First-principles data

Calculations on MgCd₂WN₄ (I-42m) with DFT-HSE06 yield a computed band gap of 2.38 eV.
Calculations on AuMgCuZn (F-43m) with DFT (LDA) yield a formation energy of -0.24 eV per atom.
With r2SCAN+D3(BJ), we obtain for Mg8Cu2AlZn (P422) (-0.5% uniaxial strain along [001]) a density of states within about 0.4 eV of the Fermi level of 0.337 states/eV per atom.
With DFT (LDA), we obtain for W₂Nb₂S₄TeSe₃ (Pm) (remark: doubtful: it includes the strain energy of another functional's geometry) an energy of mixing from WNbS2Se2 and WNbS2Te2 in the R3m structure of -3.960 meV/atom.
With DFT (LDA), we obtain for Al (Fm-3m) a volume of 15.9 Å³ per atom. Experiment gives Al (Fm-3m) a volume of 16.60 Å³/atom (diffraction).
With DFT-r2SCAN, we obtain for TeO₂ (tellurium dioxide) (Fdd2) (at 15 GPa) a volume of 12.7 Å³ per atom. When TeO2 (P41212) at ambient pressure is measured, the volume is 14.70 Å³/atom (diffraction).
Calculations on AlTe (R3m) (at 1.5 GPa) with HSE06+D3(BJ) yield a computed band gap of 1.21 eV.
With rVV10, we obtain for Sn₃Pt₂S₈Se₂ (P3m1) (-0.5% uniaxial strain along [11-20]) (remark: without LO-TO splitting) a highest zone-center phonon frequency of 331 cm⁻¹.
With MACE-MPA-0 (machine-learned potential), we obtain for Ta₂MoC₂Si (I4mm) a volume of 13.3 Å³ per atom.
With mTASK, we obtain for HfPtSe3Te (P3m1) (+0.75% biaxial strain in the (0001) plane) a computed band gap of 0.48 eV.
Calculations on Ba₂SbAsO₇ (Imma) with SevenNet-l3i5 (machine-learned potential) yield an elastic Debye temperature of 467.6 K.
With G0W0+BSE, we obtain for In₂IClBr₄ (P1) a binding energy of the lowest direct exciton of 0.974 eV and a refractive index at 589 nm with excitons of 2.120.